HSE06 predicts that half-Heusler lithium zinc arsenide has a calculated minimum direct band gap of 1.59 eV. In experiments on LiZnAs (F-43m), the band gap is 1.51 eV (300 K, optical absorption edge).

HSE06 gives SiC4H8Br4 (P-421c) a calculated minimum direct band gap of 5.54 eV.